Computed values

According to DFT-PBEsol, GaAlB3N5 (R3m) (ε_biax = -1.5% in the (11-20) plane) has a calculated band gap of 2.18 eV.
At the DFT-PBEsol level, Mn2FePtZn4 (Pmmm) (+2% uniaxial strain along [100], other dimensions held) shows a net moment of 1.07 μB/atom.
According to DFT-PBE, KAlSTe (Pmm2) (at the lattice parameters of KScSTe) has a calculated band gap of 0.00 eV.
At the MACE-MPA-0 (machine-learned potential) level, Zr3Si3N8 (P-6) shows a bulk modulus of 101 GPa.
According to GFN1-xTB (tight binding), IrCo3Si4 (R3) has a shear modulus (Hill average) of 61.69 GPa, a Young's modulus (Hill average) of 165.2 GPa, an elastic constant C11 of 257.7 GPa, an elastic constant C12 of 135.8 GPa, an elastic constant C13 of 130.1 GPa and an elastic constant C33 of 230.8 GPa.
At the MACE-MPA-0 (machine-learned potential) level, CoNiSn4 (P4/mmm) (remark: without LO-TO splitting) shows a top optical phonon of 190 cm-1.
According to PBE+U, Tl6CoO4 (P4_2/nmc) has a calculated gap between filled and empty bands at the mesh's k-points, which can be wider than the band gap (0 if under 0.1 eV) of 0.30 eV.
According to PBE+U, EuW4Si2 (Pnnm) has a lattice constant a of 7.234 Å, a lattice constant b of 16.53 Å and a lattice constant c of 4.411 Å.
At the DFT (r2SCAN) level, ordered Cd0.5Mg0.5S0.75Te0.25 (Pmmm) (under 2 GPa pressure) shows a density of states within about 0.2 eV of the Fermi level of 0.055 states/eV per atom.
According to DFT (LDA), perovskite-type rubidium niobate (Amm2) has a mean electronic relative permittivity of 5.371.
At the SevenNet-0 (machine-learned potential) level, Sn2Zn3O5 (R3m) shows a volume of 15.0 Å³/atom.
At the PET-MAD-S 1.6 (machine-learned potential) level, AgAl5S8 (F-43m) shows an energy of formation of -1.15 eV/atom.
According to DFT-PBEsol, Pt9Al2Ge (P-3m1) has a calculated band gap of 0.00 eV.
At the MACE-MPA-0 (machine-learned potential) level, CdMnSeTe (P3m1) shows a shear modulus (Hill average) of 12.70 GPa, a Young's modulus (Hill average) of 34.20 GPa, an elastic constant C11 of 56.07 GPa, an elastic constant C12 of 30.65 GPa, an elastic constant C13 of 25.25 GPa and an elastic constant C33 of 60.07 GPa.
According to HSE06@PBE, ordered ZnSe0.5S0.25Te0.25 (Pm) has a calculated smallest direct gap of 1.708 eV.
At the DFT-PBE level, ordered Zn0.25Cd0.75Se0.5Te0.5 (P3m1) (remark: without LO-TO splitting) shows a top optical phonon of 182 cm-1.
At the DFT (r2SCAN) level, a 2D form of ordered H2Mg0.5Cd0.5O2 shows an electron affinity of 1.21 eV.
At the DFT (LDA) level, mercury telluride (HgTe) (P3_221) (ε_biax = +1% in the (0001) plane) (remark: doubtful: it relaxed to a cell whose proportions differ from the given one's by over 8%) shows an energy relative to the unstrained cell of 1.166 meV/atom and a mean in-plane stress, positive in tension of 0.677 GPa.
At the DFT (r2SCAN) level, CoNi2B3 (Cmcm) shows a volume of 7.8 Å³/atom.
According to rigid-ion Morse (force field), ilmenite-type zinc metasilicate has a volume of 9.1 Å³/atom. In experiments on ZnSiO3 (C2/c), the volume is 11.05 Å³/atom (diffraction).
According to HSE06@PBE, chalcopyrite beryllium silicon nitride (I-42d) (uniaxial strain ε = -0.8% along [001]) has a calculated smallest direct gap of 4.795 eV.
According to SevenNet-l3i5 (machine-learned potential), MnP-type NiSi (Pnma) (+1.2% biaxial strain in the (001) plane) has an energy relative to the unstrained cell of 2.190 meV/atom and a mean in-plane stress, positive in tension of 2.347 GPa.
At the DFT (LDA) level, CsTiOSe (Pmm2) shows a density of states within about 0.2 eV of the Fermi level of 0.631 states/eV per atom, a mean Fermi velocity of 1.991 10⁵ m/s, a spin polarisation near the Fermi level of 48.33 % and a largest spin moment on one atom of 0.720 μB.
According to DFT-PBEsol, HfTaAl3C4 (P-6m2) (+1.6% uniaxial strain along [1-100], other dimensions held) has a mean distance to the nearest neighbour of 2.077 Å, a shortest distance from Ta to its first shell of neighbours of 2.232 Å and a longest distance from Ta to its first shell of neighbours of 2.441 Å.
At the revPBE level, ordered W0.8Mo0.2N (Cm) shows a density of states within about 0.2 eV of the Fermi level of 0.543 states/eV per atom.
At the DFT-PBEsol level, MoRu (P-6m2) (under 5 GPa pressure) shows a lowest optical phonon at the zone centre (negative if imaginary) of 138.4 cm⁻¹.
At the DFT (r2SCAN) level, K2MgCoF6 (P4/mmm) shows a largest spin moment on one atom of 2.720 μB.
According to DFT-PBEsol, PtFeNi6 (Fm-3m) ((001) in-plane biaxial strain of +1.5%, no out-of-plane cell relaxation) has a mean distance to the nearest neighbour of 2.529 Å, a shortest distance from Ni to its first shell of neighbours of 2.529 Å and a longest distance from Ni to its first shell of neighbours of 2.548 Å.
At the GFN1-xTB (tight binding) level, InGaAlP3 (P3m1) (ε_biax = -2% in the (0001) plane) shows an energy relative to the unstrained cell of 8.585 meV/atom and a mean in-plane stress, positive in tension of -3.030 GPa.
According to RPBE, CeHfO4 (C2/c) (remark: doubtful: it includes the strain energy of another functional's geometry) has an energy of formation of -3.18 eV/atom.
According to DFT-PBEsol, K2BiNbO6 (P4/mmm) (under 10 GPa pressure) (remark: doubtful) has a density of states within about 0.2 eV of the Fermi level of 0.069 states/eV per atom.
At the DFT-PBE level, NaSb (P2_1/c) (uniaxial strain ε = -1.5% along [100]) shows a volume of 30.2 Å³/atom. Measurements on unstrained NaSb (P21/c) find a volume of 29.80 Å³/atom (diffraction).